formula; symmetry; case; theory; remark; result; experiment
Sc2AlN3; I4/mmm; +1.2% biaxial strain in the (110) plane; DFT-LDA; -; "energy relative to the unstrained cell 4.142 meV/atom; mean in-plane stress, positive in tension 5.581 GPa"; -
WVSi4; P4/mmm; -; GGA-PBE; -; computed band gap 0.00 eV; -
CrVTe4; Imma; under an applied pressure of 2 GPa; GGA-PBEsol; -; computed band gap 0.00 eV; -
β-NaS; -; (0001) in-plane biaxial strain of -0.5%; GGA-PBEsol; -; strain normal to the (0001) plane 0.231 %; -
CaCu5; P6/mmm; -; SevenNet-0 (machine-learned potential); -; volume 15.2 Å³/atom; -
PtPd2TiSi4; Pm; -; SevenNet-l3i5 (machine-learned potential); doubtful: it relaxed to a cell whose proportions differ from the given one's by over 8%; volume 15.4 Å³/atom; -
Ba2AlNbO6; Fm-3m; -; PBE+D3(BJ); doubtful; hole mass (harmonic mean over directions) 1.214 m_e; -
MgCdZn2O4; P3m1; -; GGA-PBEsol; -; lowest optical phonon at the zone centre (negative if imaginary) 45.46 cm⁻¹; -
Cu4SnAs; P4mm; -; MACE-MPA-0 (machine-learned potential); -; lowest optical phonon at the zone centre (negative if imaginary) 66.98 cm⁻¹; -
Li2AgAl; F-43m; -; GGA-PBEsol; -; formation energy -0.25 eV/atom; -
Sc2Fe3Ga; P6_3/mmc; -; PW91; -; magnetic moment 0.72 μB/atom; -
La2O2Te; I4/mmm; -; HSE; -; computed smallest direct gap 3.073 eV; -
B2 TiRu; -; (110) in-plane biaxial strain of +1.6%; GGA-PBEsol; -; volume 14.4 Å³/atom; unstrained TiRu (Pm-3m): volume = 14.47 Å³/atom (diffraction)
Zr3SiO8; P-4m2; -; GGA-PBEsol; -; "density 5.609 g/cm³; mean distance to the nearest neighbour 1.988 Å; lattice constant a 3.476 Å; lattice constant c 10.53 Å; mean distance from the Si site to its 4 nearest neighbours 1.912 Å"; -
cubic BaSnO3; -; uniaxially strained by -0.5% along [001]; GLLB-SC; -; electron effective mass 0.23 m_e; BaSnO3 (cubic perovskite, Pm-3m): electron mass = 0.19 m_e (film, 1.6e+19 carriers per cm³, n-type, at or below this carrier density)
6H-SiC; P63mc; -; Tersoff (force field); -; energy relative to the Cm structure -646.2 meV/atom; -
BaAg2S2; P-3m1; (10-10) in-plane biaxial strain of +3%; GGA-PBEsol; -; "lattice constant c 7.363 Å; density 5.813 g/cm³; mean distance to the nearest neighbour 2.719 Å; shortest distance from S to its first shell of neighbours 2.617 Å; longest distance from S to its first shell of neighbours 2.672 Å; strain normal to the (10-10) plane -2.505 %"; unstrained BaAg2S2 (P-3m1): a = 4.386, c = 7.194 Å (diffraction)
GaAl2BN4; Cm; -; PET-MAD-S 1.6+D3(BJ) (machine-learned potential); without LO-TO splitting; highest zone-center phonon 940 cm-1; -
Ge2SiC; P3m1; (0001) in-plane biaxial strain of +1.5%; DFT-LDA; doubtful; density of states within about 0.2 eV of the Fermi level 0.146 states/eV per atom; -
cuprite (Cu2O); -; (001) in-plane biaxial strain of -0.75%; BLYP; -; "energy relative to the unstrained cell 0.296 meV/atom; mean in-plane stress, positive in tension -0.443 GPa"; -
Ta2NS; Amm2; uniaxially strained by +1.2% along [010]; GGA-PBEsol; -; volume 13.8 Å³/atom; -
CdZnO2; P3m1; uniaxially strained by +1% along [0001]; GGA-PBEsol; -; "energy relative to the unstrained cell 0.481 meV/atom; uniaxial stress, positive in tension 1.253 GPa"; -
ScGaN2; P4/mmm; -; PET-OMAD-S (machine-learned potential); -; lowest optical phonon at the zone centre (negative if imaginary) 135.5 cm⁻¹; -
Zn2SSe; P-4m2; +2.4% [001] uniaxial strain, lateral dimensions fixed; GW (G₀W₀@PBE); -; computed band gap 2.28 eV; -
In3P2Sb; C222_1; -; GGA-PBEsol; doubtful: the gap is so narrow that the bands may be crossed or inverted; computed band gap 0.14 eV; -
PtCuAl; P3m1; -; GGA-PBEsol; -; formation energy -0.35 eV/atom; -
Ge3CO8; C2; constrained to the Si3CO8 lattice; HSE06@PBE; -; computed smallest direct gap 5.400 eV; -
CrHfCN; Cm; -; revTPSS; -; magnetic moment 0.00 μB/atom; -
MgCd5S6; P3m1; -; PBE+D3(BJ); -; volume 24.6 Å³/atom; -
alpha-Ga4GeO8; -; -; GGA-PBEsol; -; electron effective mass 0.26 m_e; -
CdSnMgO3; P4mm; at 2 GPa; r²SCAN; -; computed band gap 1.15 eV; -
SnC; Fm-3m; -; LDA+SOC; -; "density of states within about 0.2 eV of the Fermi level 0.461 states/eV per atom; mean Fermi velocity 6.803 10⁵ m/s"; -